Computed values

At the DFT-HSE06 level, rhombohedral RbBrF₂ (R3̄m) (-2.25% biaxial strain in the (0001) plane) shows a volume of 27.3 Å³ per atom.
At the rMS-RPBEl level, AuAlS2 (C2/c) shows a volume of 19.3 Å³ per atom.
According to DFT-PBEsol, SrCu3O4 (Cmmm) (-1.5% uniaxial strain along [010]) (remark: doubtful) has a volume of 13.1 Å³ per atom.
At the PET-MAD-S 1.6+D3(BJ) (machine-learned potential) level, monoclinic Ga₃AlSe₄Te₂ (Cm) shows a volume of 27.0 Å³ per atom.
According to PET-OMat-S+D3(BJ) (machine-learned potential), monoclinic K₂RbCsI₄ (P2/m) has a volume of 47.9 Å³ per atom.
According to SevenNet-l3i5 (machine-learned potential), MoCoAl2 (P4/mmm) (remark: not the ground state; doubtful: it relaxed to a cell whose proportions differ from the given one's by over 8%) has a volume of 13.7 Å³ per atom.
At the DFT (LDA) level, tetragonal PbSr₂BaSb₂O (I4mm) shows a volume of 29.0 Å³ per atom.
At the DFT-HSE06 level, HfPt2Ga (P63/mmc) (+1.5% biaxial strain in the (11-20) plane) shows a volume of 17.3 Å³ per atom.
At the DFT-PBEsol level, monoclinic Zr₂LiNa₃Se₆ (C2/m) shows a volume of 22.6 Å³ per atom.
According to HISS+SOC, Zr2P2O (C2/m) has a volume of 18.8 Å³ per atom.
At the DFT (LDA) level, rhombohedral FeCsF₆ (R3̄m) shows a volume of 15.1 Å³ per atom.
According to DFT-r2SCAN, ZrRhNiCu (Pmmm) (+1.5% uniaxial strain along [001]) has a volume of 14.1 Å³ per atom.
According to DFT-r2SCAN, GeSi5C2 (Amm2) (at 1.5 GPa) has a volume of 14.9 Å³ per atom.
At the LAK level, tetragonal Al₃NAs₂ (I4̄m2) (at 12 GPa) shows a volume of 16.3 Å³ per atom.
According to DFT-HSE06, tetragonal strontium thioaluminate (I422) (-1.6% biaxial strain in the (110) plane) has a volume of 23.2 Å³ per atom.
At the SevenNet-l3i5 (machine-learned potential) level, tetragonal SnNiCa (P4/nmm) shows a volume of 22.9 Å³ per atom.
According to vdW-DF2, tetragonal NiCo₂W (I4/mmm) has a volume of 12.5 Å³ per atom.
According to r2SCAN+SOC, cotunnite hafnia (Pnma) (-1.2% biaxial strain in the (001) plane) has a volume of 9.8 Å³ per atom. In experiments on unstrained HfO2 (P21/c), the volume is 11.53 Å³/atom (diffraction).
At the DFT-PBEsol level, Mg2HgZn3Se6 (P3m1) shows a volume of 24.6 Å³ per atom.
At the PBEsol+D3(BJ) level, wurtzite BAs (P63mc) shows a volume of 13.3 Å³ per atom. As measured, BAs (F-43m) has a volume of 13.63 Å³/atom (diffraction).
According to DFT-PBEsol, Hf2Pd (I4/mmm) has a volume of 18.7 Å³ per atom. Experiment gives it a volume of 19.48 Å³/atom (diffraction).
At the SCAN+rVV10 level, trigonal VW₂Si₂C₅ (P3m1) shows a volume of 11.4 Å³ per atom.
At the DFT-r2SCAN level, titanite-type CaGe₂O₅ (C2/c) (+2% biaxial strain in the (001) plane) shows a volume of 11.7 Å³ per atom. In the lab, unstrained CaGe2O5 (P1) shows a volume of 11.28 Å³/atom (diffraction).
At the rSCAN level, hexagonal indium(III) arsenide (P6₃/mmc) shows a volume of 23.3 Å³ per atom. In the lab, InAs (F-43m) shows a volume of 27.79 Å³/atom (diffraction).